- LuPd4P2 (P42/mnm): DFT (PBEsol) (remark: without LO-TO splitting) maximum zone-center phonon frequency (no LO-TO splitting) 369 cm-1
- NiPt₂Fe (P4/mmm): DFT-LDA (remark: not the ground state) unit-cell edge length a 3.788 angstrom, c lattice constant 3.591 angstrom, D_calc 16.27 g cm⁻³, mean nearest-neighbour (NN) spacing 2.609 angstrom; vs expt.: a = 3.871, c = 3.635 Å (ferronickelplatinum), density = 15.39 g/cm³ (ferronickelplatinum)
- YLa₅O₉ (Cm): DFT (PBEsol) average volume per atom 15.5 Å^3/atom
- 2H-WSSe (P6₃mc), biaxially strained by -1% in the (0001) plane: r2SCAN+D3(BJ) (remark: without LO-TO splitting) maximum zone-center phonon frequency (no LO-TO splitting) 427 cm-1; vs expt.: WSSe (Janus 2H-type monolayer, P3m1): highest zone-centre phonon = 423 cm⁻¹ (monolayer, 10 K, Raman)
- 2H-SiC (P63mc), started as wurtzite: DFT (PBEsol) E − E(P63mc, form 1) 3.36 meV per atom
- VWSi₄ (I4₁/amd): MACE-MPA-0 (machine-learned potential) E_form -0.40 eV per atom
- MoSeTe (P6̄m2), biaxially strained by +3.6% in the (0001) plane: GLLB-SC computed band gap Eg 0.19 eV
- GeSi₂O₆ (C222), biaxially strained by +2% in the (010) plane: DFT (PBE) average volume per atom 15.1 Å^3/atom
- MoTiN₂ (P3̄m1), P = 7.5 GPa: DFT (PBEsol) average volume per atom 9.4 Å^3/atom
- AlGaAsSb (P3m1): PET-MAD-S 1.6 (machine-learned potential) E_form -0.31 eV per atom
- MoSnO₅ (Amm2): DFT (PBE) (remark: doubtful) density of electronic states g(E) within roughly 0.2 eV on either side of the Fermi level 0.106 states/eV per atom
- ordered W₀.₂₅Mo₀.₇₅O₃ (Pm): DFT (PBEsol) hole conductivity effective mass (directional harmonic mean) 1.717 m_0
- RuCo2Si6 (P-3m1), at 20 GPa: DFT (PBE) density of electronic states g(E) within roughly 0.2 eV on either side of the Fermi level 0.311 states/eV per atom
- In₄CdMgO₈ (F4̄3m): HSE06 hybrid DFT computed band gap Eg 2.98 eV
- Ge₅Si₉ (R3m), biaxially strained by -3% in the (101̄0) plane: DFT (PBE) (remark: doubtful: the gap is so narrow that the bands may be crossed or inverted) computed lowest direct band-gap energy E_dir 0.542 eV
- Nb₄LiNa₃O₁₂ (C2), biaxially strained by +0.75% in the (001) plane: PET-MAD-S 1.6 (machine-learned potential) E_strained − E_unstrained 1.138 meV per atom, average of the two in-plane principal stresses (tension taken as positive) 1.818 GPa
- SrAl2PbO6 (P4/mmm): MACE-MPA-0 (machine-learned potential) (remark: without LO-TO splitting) maximum zone-center phonon frequency (no LO-TO splitting) 576 cm-1
- ordered Mg₀.₅Zn₀.₅O (P3m1), under biaxial strain of +2% in the (0001) plane, other dimensions fixed: HSE06@PBE computed band gap Eg 3.33 eV; vs expt.: Mg0.5Zn0.5O (alloy): band gap = 4.5 eV (film, metastable solid solution)
- orthorhombic FeS₂, biaxially strained by -1.5% in the (001) plane: PET-OMat-S (machine-learned potential) average volume per atom 13.3 Å^3/atom; vs expt.: unstrained FeS2 (Pnnm): volume = 13.61 Å³/atom (diffraction)
- AlNiTa (Cmmm): DFT (PBEsol) E_form -0.25 eV per atom
- TiGa₂SrO₆ (R32): HSE06 hybrid DFT computed band gap Eg 3.15 eV
- Ag: DFT (PBE) average band velocity magnitude at EF 13.91 10⁵ m/s, Voigt–Reuss–Hill shear modulus 27.94 GPa, Hill-averaged Young's modulus 76.09 GPa, c11 111.6 GPa, c12 81.48 GPa, c44 42.21 GPa; vs expt.: shear modulus = 28 GPa (approximate), Young's modulus = 83 GPa (bulk reference value), C11 = 124 GPa (single crystal, 300 K), C12 = 89.4 GPa (single crystal), C44 = 43.7 GPa (single crystal)
- LaAu (Cmcm), -1% biaxial strain in the (001) plane: r2SCAN meta-GGA lowest zone-centre optic mode frequency (negative when imaginary) 61.69 cm-1
- Al2AsSb (R3m), +1.6% biaxial strain in the (0001) plane, other dimensions held: r2SCAN meta-GGA electron effective mass 0.11 m_0